Calculated properties

## Hf2V3N5 (R-3m, No. 166)
MACE-MPA-0 (machine-learned potential) results
remark: without LO-TO splitting
highest zone-center phonon frequency: 514 cm⁻¹

## Zr2SiGe (Pmmm, No. 47)
PET-OMAD-S (machine-learned potential) results
remark: without LO-TO splitting
highest zone-center phonon frequency: 326 cm⁻¹

## Au5Cl4Br (I4/mmm, No. 139)
PBEsol results
remark: without LO-TO splitting
highest zone-center phonon frequency: 274 cm⁻¹

## SiAs2O7 (P63/m)
MACE-MPA-0 (machine-learned potential) results
remark: without LO-TO splitting
highest zone-center phonon frequency: 987 cm⁻¹

## Zn2SeTe (P3m1)
LDA results
remark: without LO-TO splitting
highest zone-center phonon frequency: 221 cm⁻¹

## CuAu-ordered GaAlAs2 (P-4m2), +2% biaxial strain in the (001) plane
PBEsol results
remark: without LO-TO splitting
highest zone-center phonon frequency: 355 cm⁻¹

## NbP (I41md, No. 109), -1.5% uniaxial strain parallel to [001]
PBE results
remark: without LO-TO splitting
highest zone-center phonon frequency: 387 cm⁻¹
experiment: unstrained NbP (I41md): highest zone-centre phonon = 391 cm⁻¹ (single crystal, Raman at room temperature)

## InGaTe2 (P63mc, No. 186)
PBE+D3(BJ) results
remark: without LO-TO splitting
highest zone-center phonon frequency: 247 cm⁻¹

## Y3In4N7 (C2/m)
PET-OMat-S (machine-learned potential) results
remark: without LO-TO splitting
highest zone-center phonon frequency: 542 cm⁻¹

## MgAgSb (F-43m), +2.4% biaxial strain in the (001) plane, other dimensions held
MACE-MPA-0 (machine-learned potential) results
remark: without LO-TO splitting
highest zone-center phonon frequency: 138 cm⁻¹

## Lu2TiAlO6 (Fm-3m, No. 225)
SevenNet-l3i5 (machine-learned potential) results
remark: without LO-TO splitting
highest zone-center phonon frequency: 922 cm⁻¹

## SnSi3C4 (P-43m), +0.8% uniaxial strain along [111]
r2SCAN results
remark: without LO-TO splitting
highest zone-center phonon frequency: 803 cm⁻¹

## TiRuPtAl (P4mm, No. 99)
PBEsol results
remark: without LO-TO splitting
highest zone-center phonon frequency: 390 cm⁻¹

## TiSTe, two-dimensional crystal, biaxial strain ε_∥ = +1%
PBE results
remark: without LO-TO splitting
highest zone-center phonon frequency: 336 cm⁻¹

## EuPbTi2O6 (P4/mmm)
MACE-MPA-0 (machine-learned potential) results
remark: without LO-TO splitting
highest zone-center phonon frequency: 650 cm⁻¹

## ZrSiC2 (R3m, No. 160)
LDA results
remark: without LO-TO splitting
highest zone-center phonon frequency: 778 cm⁻¹

## γ-Ge3N4 (Fd-3m, No. 227)
PBE results
remark: without LO-TO splitting
highest zone-center phonon frequency: 797 cm⁻¹
experiment: highest zone-centre phonon = 854 cm⁻¹ (polycrystal, Raman)

## Al8P7As (Pmm2, No. 25)
PBE results
remark: without LO-TO splitting
highest zone-center phonon frequency: 455 cm⁻¹

## LiScMn2O4 (P4/mmm)
SevenNet-l3i5 (machine-learned potential) results
remark: not the ground state; without LO-TO splitting
highest zone-center phonon frequency: 570 cm⁻¹

## Pb3S2Se (P-3m1, No. 164)
PBEsol results
remark: without LO-TO splitting
highest zone-center phonon frequency: 229 cm⁻¹

## Ni2AgTe4 (Fd-3m, No. 227)
PET-OMat-S (machine-learned potential) results
remark: without LO-TO splitting
highest zone-center phonon frequency: 217 cm⁻¹

## HgMgS2 (P3m1, No. 156), -1% uniaxial strain parallel to [0001]
PBE results
remark: without LO-TO splitting
highest zone-center phonon frequency: 313 cm⁻¹

## LaLuO3 (P3m1, No. 156)
SevenNet-l3i5+D3(BJ) (machine-learned potential) results
remark: without LO-TO splitting
highest zone-center phonon frequency: 517 cm⁻¹

## Fe2PtPd9 (P4/mmm, No. 123)
PET-OMat-S (machine-learned potential) results
remark: without LO-TO splitting
highest zone-center phonon frequency: 211 cm⁻¹